Computed values

compound  symmetry  system  experiment  functional  formation energy [eV atom⁻¹]
Mg2SeS  R-3m  -  -  r2SCAN  -1.56
Lu0.5Sc0.5Ag4  I4/m  random-alloy phase  -  r2SCAN  -0.19
Y0.75La2.25Ru  Pnma  random-alloy phase  -  r2SCAN  -0.25
L21 Co2MnSi  -  -  formation enthalpy = -169 kJ/mol (at 298 K, by direct synthesis calorimetry)  r2SCAN  -0.49